Formula & Space group & experiment & Functional & Result \\
\hline
SrY$_2$Ag$_2$Al$_7$ & R-3m & - & r²SCAN & states at the Fermi level 0.41 per eV per atom \\
USr2Rb2S6 & C2/m & - & r2SCAN+rVV10 & field gradient Vzz (Rb) -4.18 ×10²¹ V/m²; field gradient's asymmetry (Rb) 0.44; quadrupole coupling size (Rb) 13.5 MHz; highest NQR line (Rb) 6.96 MHz; field gradient Vzz (Sr) 3.44 ×10²¹ V/m²; field gradient's asymmetry (Sr) 0.06 \\
FePdPtZn & I-4m2 & - & r²SCAN & states at the Fermi level per eV per atom of its element (Fe 3d) 0.57; states at the Fermi level per eV per atom of its element (Pd 4d) 0.21; states at the Fermi level per eV per atom of its element (Pt 5d) 0.18; states at the Fermi level per eV per atom of its element (Zn 3d) 0.006 \\
HfSe$_4$Br$_2$Cl$_4$ & P-1 & - & r2SCAN+rVV10 shifted to the HSE06 gap & refractive index at long wavelengths 2.48; electronic permittivity 6.14; refractive index at 589 nm 4.15; birefringence at long wavelengths 0.770; birefringence at 589 nm 3.377; onset of direct absorption at 1 per μm 2.00 eV \\
Na$_3$Al(BO$_3$)$_2$ & P-3m1 & - & r²SCAN & quadrupole coupling size (B) 2.72 MHz; highest NQR line (B) 1.36 MHz; field gradient Vzz (O) -7.99 ×10²¹ V/m²; field gradient's asymmetry (O) 0.71; quadrupole coupling size (O) 4.94 MHz; highest NQR line (O) 1.37 MHz \\
(NH4)2C8O4F4 & C2/m & - & r2SCAN + spin-orbit coupling & valence spin splitting 0.00 meV; valence spin splitting coefficient α 0.00 eV Å; conduction spin splitting 0.00 meV; conduction spin splitting coefficient α 0.00 eV Å \\
CuAl & Pm-3m & CuAl (C2/m): volume 14.03 Å³/atom (diffraction) & r²SCAN & volume 13 Å³/atom \\
Mg$_2$Ag$_2$Au$_3$ & C2/m & - & r²SCAN & shear modulus 34.5 GPa; Young's modulus 93.0 GPa; Poisson ratio 0.35; density 11.6 g/cm³; hydrostatic bulk modulus 102 GPa; universal anisotropy index 1.1 \\